First-principles data

r2SCAN meta-GGA run on Hf₂Ir₃Al (P6₃/mmc), 193Ir Mössbauer spectroscopy finished: Ir isomer shift relative to Ir metal = 0.71 mm/s
HSE06 hybrid DFT run on Ni₂PtSe₄ (P1̄) finished: computed E_gap = 0.00 eV
r2SCAN meta-GGA run on La₄PtAg₃ (P4/mmm) finished: hyperbolic spectral bandwidth Δ(ħω) = 0.00 eV, mean interband ε″ (800–2500 nm) = 23
r2SCAN meta-GGA run on V2IrGa (Immm) finished: density of states at the Fermi level with spin-orbit coupling = 0.46 per eV per atom
r2SCAN shifted to the HSE06 gap run on Ag₂Al₂GeS₆ (C2/m) finished: computed blueshift of the absorption onset from the bandgap = 0.36 eV, energy at which direct absorption first reaches 10 per micrometre = 3.10 eV, 589 nm absorption coefficient due to k-conserving transitions = 0.00 per μm, ideal solar cell efficiency for a 0.5 μm thick absorber with direct absorption only = 10.9 %
r2SCAN meta-GGA run on Rh2PdZn3 (Cmmm) finished: Rh 4d contribution to N(E_F) in states per eV per Rh atom = 0.71, Pd 4d contribution to N(E_F) in states per eV per Pd atom = 0.23, Zn 3d contribution to N(E_F) in states per eV per Zn atom = 0.015
r2SCAN meta-GGA run on caesium carbonate (Cs₂CO₃) (P6₃/mmc) finished: mean atomic volume = 21.5 Å³ per atom [experimental value: Cs2CO3 (P21/c): volume = 21.21 Å³/atom (diffraction)]
r2SCAN meta-GGA run on Pt12In3Ga (P4/mmm) finished: intensity reflection coefficient at 450 nm = 61 %, intensity reflection coefficient at 550 nm = 69 %, intensity reflection coefficient at 633 nm = 63 %, intensity reflection coefficient at 650 nm = 62 %
r2SCAN meta-GGA run on V2CoRhGe2 (Pm) finished: hole effective mass along b = 1.5 m₀, hole effective mass m_h* at 4° from [100] = 1.9 m₀, effective mass of holes at 4° to the ab-plane normal = 4.1 m₀
r2SCAN meta-GGA run on Ca₂Ag₂Al (Immm) finished: formation energy from the elements = -0.34 eV/atom
r2SCAN meta-GGA run on Y₂Ni₄GaSn₃ (P4̄m2) finished: bare intraband plasma frequency ħω_p = 4.49 eV, lowest principal unscreened plasma frequency = 3.53 eV, lowest plasmon energy = 14.82 eV, negative of the ratio of the real to the imaginary part of the permittivity at 633 nm = 0.23, solar absorptance of an opaque sample = 42 %, luminous transmittance of a 10 nm thick film = 38 %
r2SCAN meta-GGA run on BaBiO(AsO₄) (C2/m) finished: effective mass of electrons at an angle of 4° to the crystallographic a axis = 0.29 m₀, m_e*[010] = 0.51 m₀, electron effective mass at 4° from c* = 6.4 m₀
r2SCAN meta-GGA run on TiTa₂Rh (P4mm) finished: D(E_F) = 0.56 per eV per atom
r2SCAN meta-GGA run on ScTiTa₂C₄ (P2/m) finished: imaginary part of the interband dielectric function at 0.5 eV = 11, imaginary part of the interband dielectric function at 0.75 eV = 8.8, imaginary part of the interband dielectric function at 1 eV = 7.6, imaginary part of the interband dielectric function at 1.25 eV = 7.4, imaginary part of the interband dielectric function at 1.5 eV = 7.8, imaginary part of the interband dielectric function at 2 eV = 12
r2SCAN+U run on MgMnP₂O₇ (P1̄) finished: ratio of bulk to shear moduli (K/G) = 2.05, speed of sound (longitudinal) = 7.60 km/s, transverse sound velocity = 4.13 km/s, Debye sound velocity v_D = 4.61 km/s, Debye temperature = 617 K, glass limit of κ_lat = 1.8 W m-1 K-1
r2SCAN meta-GGA run on Cu₂Al₃ (P3̄m1) finished: abs. cross section per particle volume (small sphere in water, 400–700 nm) = 9.3 μm²/μm³, abs. cross section per particle volume (small sphere in water, 700–1350 nm) = 4.6 μm²/μm³
r2SCAN+rVV10 run on Be(IO3)2 (C2/c) finished: energy above the convex hull = 15 meV/atom, cohesive energy of the solid = 3.54 eV/atom, density ρ = 4.51 g cm⁻³, SOC-corrected formation energy = -0.867 eV/atom
r2SCAN meta-GGA run on LiEu₂Fe₂N₃ (C2/c) finished: ratio of bulk to shear moduli (K/G) = 1.63, speed of sound (longitudinal) = 4.80 km/s, transverse sound velocity = 2.79 km/s, Debye sound velocity v_D = 3.09 km/s, Debye temperature = 380 K, glass limit of κ_lat = 0.98 W m-1 K-1
r2SCAN meta-GGA run on PdP₃O₉ (P1̄) finished: bulk modulus K = 28 GPa
r2SCAN meta-GGA run on MgGaAl2 (P4/mmm) finished: mean atomic volume = 17.2 Å³ per atom
r2SCAN+rVV10 run on Tl2TiCl5F (I4mm) finished: mean Bader basin volume V_Bader of Tl = 29.5 Å³, mean Bader basin volume V_Bader of Ti = 7.8 Å³, mean Bader basin volume V_Bader of Cl = 27.4 Å³, mean Bader basin volume V_Bader of F = 16.9 Å³
r2SCAN+rVV10 run on C4H4ClNOS (P21/c) finished: mean atomic volume = 12.2 Å³ per atom [experimental value: volume = 12.77 Å³/atom (173 K, diffraction)]
r2SCAN meta-GGA run on Ti8AlSb2 (C2/m) finished: maximum spin moment within an atomic sphere = 0.84 μB
r2SCAN meta-GGA run on LiMnHfS₄ (Imma) finished: formation energy from the elements = -1.43 eV/atom
r2SCAN meta-GGA run on LaRh₂Al₂ (P4/nmm) finished: elastic tensor component C11 = 174 GPa, elastic tensor component C12 = 89.7 GPa, elastic tensor component C13 = 94.8 GPa, elastic tensor component C33 = 168 GPa, elastic tensor component C44 = 29.5 GPa, elastic tensor component C66 = 37.9 GPa
r2SCAN+rVV10 shifted to the HSE06 gap run on CsK₃Cu₂P₂ (Pm) finished: computed blueshift of the absorption onset from the bandgap = 0.32 eV, energy at which direct absorption first reaches 10 per micrometre = 2.35 eV, 589 nm absorption coefficient due to k-conserving transitions = 3.1 per μm, ideal solar cell efficiency for a 0.5 μm thick absorber with direct absorption only = 21.6 %
r2SCAN meta-GGA run on BaInAmO₄ (P2₁/c) finished: energy above the convex hull = 13 meV/atom, cohesive energy of the solid = 5.22 eV/atom, density ρ = 8.37 g cm⁻³, SOC-corrected formation energy = -2.662 eV/atom
r2SCAN+rVV10 run on ReIn₂H₅ (I4mm) finished: Re 5d orbital occupancy per atom = 6.3, centroid of the occupied Re 5d PDOS (E_VBM = 0) = -2.72 eV, In 5s orbital occupancy per atom = 1.3, centroid of the occupied In 5s PDOS (E_VBM = 0) = -4.17 eV, In 5p orbital occupancy per atom = 1.5, centroid of the occupied In 5p PDOS (E_VBM = 0) = -2.69 eV
r2SCAN+U run on LiMn(AsO4)(CO3) (P21) finished: As 4p orbital occupancy per atom = 1.1, centroid of the occupied As 4p PDOS (E_VBM = 0) = -4.77 eV, O 2p orbital occupancy per atom = 4.9, centroid of the occupied O 2p PDOS (E_VBM = 0) = -2.60 eV
r2SCAN meta-GGA run on SrYAuSe₂S (Cmcm) finished: formation energy from the elements = -1.73 eV/atom
r2SCAN+U+rVV10 run on Na₂TlVBr₆ (P1) finished: N_v at 300 K = 2.9e+20 per cm³, energy offset ΔE to the next same-spin valence band = 0.15 eV, absolute energy difference between the majority- and minority-spin VBMs = 0.13 eV
r2SCAN+U shifted to the HSE06 gap run on SrMnB₂O₅ (Pbca) finished: long-wavelength refractive index = 1.71, electronic contribution to the dielectric constant = 2.94, 589 nm refractive index = 1.73, static electronic birefringence = 0.037, 589 nm birefringence = 0.038, Abbe number = 58